Calculated properties

Q: What does HSE06 give for Li2BaSiS4 in I-42m?
A: The computed band-gap energy is 3.71 eV.

As measured, ZnGeN2 (beta-NaFeO2-type orthorhombic, Pna21) has a band gap of 3.4 eV (powder, UV-vis diffuse reflectance).
Q: What does r²SCAN give for orthorhombic ZnGeN<sub>2</sub> in Pna2<sub>1</sub>, no. 33?
A: The computed band-gap energy is 2.04 eV.